Computed values

According to OFR2, NbMoAl6 [P4/mmm] has a DOS within ~0.2 eV of EF of 0.468 states/eV per atom. At the DFT-HSE06 level, In2GeF6 [C2/m] shows a calculated minimum direct band gap of 3.624 eV and a 50th-percentile optical transition energy of 6.090 eV. At the DFT-HSE06 level, AuAg2 [Immm] shows a DOS within ~0.2 eV of EF of 0.215 states/eV per atom and a mean magnitude of the group velocity on the Fermi surface of 13.87 10⁵ m/s. At the DFT-r2SCAN level, IrCuMgGa [I-4m2] shows a formation energy of -0.34 eV atom⁻¹. At the DFT-r2SCAN level, Sn2Pb11Si [R3m] shows a calculated Eg of 0.00 eV. At the DFT-PBEsol level, GaIn3N2Sb2 [Pm] (under uniaxial strain of +2.4% in the [001] direction) shows a σ_uniaxial (tensile > 0) of 1.541 GPa. At the DFT-r2SCAN level, Ir2C [Pnnm] shows an atomic volume of 12.1 Å3/atom. At the r²SCAN+D3(BJ) level, C10H12N2O8S2 [P-1] shows a calculated Eg of 3.85 eV. According to DFT-HSE06, Rb2Zn3Cd5P2As4 [Fmm2] has a formation energy of -0.30 eV atom⁻¹. According to DFT-r2SCAN, Zr8In4GaSn3 [I4/mmm] (keeping the Zr8In4Al3Ga lattice) has a mean distance to the closest neighbouring atom of 3.035 Å and a mean distance d_avg of the 12 nearest atoms from the Sn site of 3.050 Å. According to DFT (LDA), La4CoPdN4 [Cmmm] (remark: doubtful: it includes the strain energy of another functional's geometry) has a formation energy of -1.32 eV atom⁻¹. At the BLYP+D3(BJ) level, B2Br3I3 [Pm] (at 6 GPa) shows a calculated Eg of 1.98 eV. According to r²SCAN+rVV10, AlGa5N5As [P3m1] (at 12 GPa) has a relative volume change of -6.409 %. At the DFT-r2SCAN level, Ce2CuRuSi2 [P-4m2] (+1.5% biaxial (001) strain at constant perpendicular cell length) shows a DOS within ~0.2 eV of EF of 1.407 states/eV per atom, a DOS spin polarization near EF of 60.69 % and a largest single-site spin moment (m_max) of 0.960 μB. At the TM level, scheelite-type yttrium vanadate (remark: doubtful) shows an electron band mass of 3.06 mₑ. According to rVV10, C8H6N2O2Se4 [P-1] (+1.6% biaxial strain parallel to (100)) has an atomic volume of 13.1 Å3/atom. At the PET-OMAD-S (machine-learned potential) level, Ti5AlC2 [P-6m2] shows a formation energy of -0.62 eV atom⁻¹. According to MS1, rhombohedral lanthanum gallium oxide [R-3c] has a calculated minimum direct band gap of 4.097 eV. When LaGaO3 (Pnma) is measured, the band gap is 4.4 eV. According to PET-OMat-S (machine-learned potential), Ag8Sn [I4/mmm] has a lowest Γ-point phonon frequency excluding acoustic modes (imaginary reported as negative) of 71.23 cm^-1. At the r²SCAN+D3(BJ) level, InAlSe3 [Cmc2_1] shows a calculated minimum direct band gap of 1.743 eV. At the TASK level, ZrPtS4 [P2/m] (uniaxial ε_[001] = +1%, ε⊥ = 0) shows an electron band mass of 0.50 mₑ. According to TASK, cesium bromodichloride [P6_3/mmc] (+3% biaxial (0001) strain at constant perpendicular cell length) (remark: doubtful) has a hole effective mass (harmonic mean over directions) of 3.293 mₑ. According to DFT-PBEsol, MgMnCoPt [P4_2/mmc] has an atomic volume of 13.4 Å3/atom. At the DFT-PBEsol level, Lu2GeTe [I-42d] shows a calculated Eg of 0.33 eV.